Simulation summary

DFT (r2SCAN) run on rutile zinc fluoride (remark: of the electrons alone, at long wavelengths) finished: refractive index = 1.54, birefringence = 0.0302; vs measured: refractive index = 1.497 (rutile, single crystal)
PBE+D3 run on orthorhombic aluminium oxyhydroxide (AlO(OH)) (Pmn2_1) finished: volume = 7.1 Å³/atom; vs measured: volume = 7.05 Å³/atom (diffraction)
LAK run on B2 cesium chloride, on the r2SCAN+rVV10 structure finished: calculated band gap = 5.88 eV; vs measured: band gap = 8.3 eV
OFR2 run on cubic chromium nitride finished: formation energy = -0.76 eV/atom; vs measured: formation enthalpy = -117.2 kJ/mol (298 K)
optB86b-vdW run on orthorhombic barium chromate (BaCrO4) (Pnma) finished: lattice constant a = 9.074 Å, lattice constant b = 5.511 Å, lattice constant c = 7.303 Å; vs measured: a = 9.117, b = 5.526, c = 7.335 Å (powder X-ray diffraction at ambient conditions, on the paper's own axes)
revPBE+D3 run on Pt2Al3 (P-3m1) finished: lattice constant a = 4.167 Å, lattice constant c = 5.164 Å; vs measured: a = 4.208, c = 5.172 Å (Ni2Al3 type)
hybrid DFT (HSE06) run on InVO4 (Cmcm) finished: calculated band gap = 4.83 eV
HSE06+D3 run on rock-salt potassium fluoride finished: formation energy = -2.92 eV/atom; vs measured: formation enthalpy = -567.3 kJ/mol (298 K)
r²SCAN+D4 run on trigonal Bi4GeTe7 (P-3m1) finished: volume = 33.9 Å³/atom
vdW-DF3-opt2 run on orthorhombic ZnTm2S4 (Pnma) (remark: 4f levels left out) finished: calculated band gap = 2.24 eV; vs measured: band gap = 3.6 eV (olivine type)
HSEsol run on Pb3(B3O7)(NO3) (Pnma) finished: volume = 13.3 Å³/atom; vs measured: volume = 13.46 Å³/atom (293 K, diffraction)
BEEF-vdW run on KYbSiS4 (P21) finished: volume = 25.8 Å³/atom; vs measured: volume = 24.10 Å³/atom (298 K, diffraction)